Ga2AlP3 (I-4m2), at 4.5 GPa
functional: GFN1-xTB (tight binding)
atomic volume: 20.9 Å³/atom

A-type La2O3
functional: r2SCAN
atomic volume: 16.4 Å³/atom
expt.: La2O3 (Ia-3): volume 18.62 Å³/atom (diffraction)

NbAsS (Immm), +1.5% uniaxial strain along [001]
functional: SevenNet-0 (machine-learned potential)
minimum optical phonon frequency ω_min at the Γ point (imaginary modes negative): 63.23 cm-1

AgAlSe2 (P3m1, #156), +1.5% uniaxial strain along [1-100], other dimensions held
functional: HSE06
mean nearest-neighbor separation: 2.553 Å
shortest Se–neighbor distance in the first coordination shell: 2.522 Å
maximum distance from Se to its first-shell neighbors: 2.833 Å

TiCu2Al (P63/mmc, #194)
functional: SevenNet-0 (machine-learned potential)
minimum optical phonon frequency ω_min at the Γ point (imaginary modes negative): 81.92 cm-1

Sr4B2O6BrCl (P3m1, #156)
functional: r2SCAN
remark: without LO-TO splitting
highest-frequency Γ mode without LO–TO splitting: 1253 cm-1

MnCo3Ga4 (P4/mmm, #123)
functional: PBEsol
incompressibility: 179 GPa

Cd2Zn4S3Se3 (P3m1), +1% biaxial strain in the (10-10) plane, other dimensions held
functional: HSE06
remark: without LO-TO splitting
highest-frequency Γ mode without LO–TO splitting: 316 cm-1

CdZrZn2 (P4/mmm, #123), on the lattice of MgZrZn2
functional: HSE06
minimum optical phonon frequency ω_min at the Γ point (imaginary modes negative): 94.76 cm-1

Pd2PtSn (P4/mmm, #123)
functional: rVV10
remark: without LO-TO splitting
highest-frequency Γ mode without LO–TO splitting: 185 cm-1

ZnSiAsP (I212121, #24)
functional: LDA
atomic volume: 19.5 Å³/atom

Sn5Ge4Si (Imm2)
functional: r2SCAN
minimum optical phonon frequency ω_min at the Γ point (imaginary modes negative): 38.91 cm-1

ScTi2InC (P4/mmm, #123)
functional: PBEsol
near-Fermi-level density of states (DOS, window half-width ≈ 0.2 eV): 0.653 states/eV per atom
Voigt–Reuss–Hill shear modulus: 101.2 GPa
polycrystalline Young's modulus (Hill): 244.1 GPa
C11: 303.9 GPa
C12: 75.96 GPa
C13: 50.50 GPa

CsCuC2 (P42/mmc, #131), +1.5% uniaxial strain along [110]
functional: PET-OMAD-S (machine-learned potential)
atomic volume: 27.2 Å³/atom

CaIn2Ge2 (P-3m1, #164)
functional: r2SCAN
near-Fermi-level density of states (DOS, window half-width ≈ 0.2 eV): 0.099 states/eV per atom
direction-averaged ωp: 1.702 eV
ħω_p,ab: 1.913 eV
intraband plasma frequency ωp (E ∥ c): 1.174 eV
direction-averaged ρλ: 99.47 10⁻¹⁶ Ω m²
basal-plane ρλ: 82.57 10⁻¹⁶ Ω m²

SrCaI3Br (C2/m, #12)
functional: r2SCAN+D3(BJ)
formation enthalpy: -2.25 eV atom⁻¹

Sc5Ni3 (P4/mmm)
functional: vdW-DF3-opt2
near-Fermi-level density of states (DOS, window half-width ≈ 0.2 eV): 1.076 states/eV per atom

Mg4HfGeO8 (F-43m, #216)
functional: PBEsol
average electron effective mass: 0.34 m_e

NaCuF2 (P63/mmc)
functional: r2SCAN
atomic volume: 11.4 Å³/atom

La2NiGa (R3m, #160)
functional: MACE-MPA-0 (machine-learned potential)
remark: doubtful: it relaxed to a cell whose proportions differ from the given one's by over 8%
Voigt–Reuss–Hill shear modulus: 20.27 GPa
polycrystalline Young's modulus (Hill): 52.94 GPa
C11: 89.54 GPa
C12: 39.74 GPa
C13: 30.53 GPa
C33: 50.33 GPa

Cd2Be2S3Se (Pmm2)
functional: PET-OMat-S (machine-learned potential)
atomic volume: 20.4 Å³/atom

TaAg2Ga3 (P4mm, #99)
functional: HSE06
remark: doubtful
near-Fermi-level density of states (DOS, window half-width ≈ 0.2 eV): 0.360 states/eV per atom

AuAlS2 (C2/c, #15)
functional: DD-r2SCANH
calculated E_gap: 1.80 eV

TiInSb (P4/nmm, #129)
functional: PET-OMat-S (machine-learned potential)
minimum optical phonon frequency ω_min at the Γ point (imaginary modes negative): 49.56 cm-1